BaCu8P4 in P-1
functional: PBEsol
remark: doubtful: it relaxed to a cell whose proportions differ from the given one's by over 8%
volume: 14.8 Å³ per atom
expt.: BaCu8P4 (I4/m): volume = 15.49 Å³/atom (diffraction)

K4PdP2S8 in P-1
functional: RS-DDH
computed widest gap near the Fermi level: 3.552 eV
computed gap between filled and empty levels: 3.552 eV